Computed values

monoclinic indium(III) oxide (space group C2/m) / PET-MAD-S 1.6 (machine-learned potential) / mean atomic volume 13.2 Å3/atom [expt.: In2O3 (R-3c): volume = 12.61 Å³/atom (diffraction)]
monoclinic GeSiN₂O (space group Cm) / DFT (PBEsol) / mean atomic volume 12.9 Å3/atom